| Formula | Symmetry | Functional | V/N [Å³/atom] | experiment |
|---|---|---|---|---|
| CaScTe₂ | R3̄m | r2SCAN | 28 | - |
| HfAl₂ | Fd3̄m | r2SCAN | 17 | - |
| KTiTe₂ | R3̄m | r²SCAN+rVV10 | 30 | - |
| ruthenium tetraphosphide (RuP₄) | P2₁/c | r2SCAN | 16 | RuP4 (P-1): volume = 15.44 Å³/atom (diffraction) |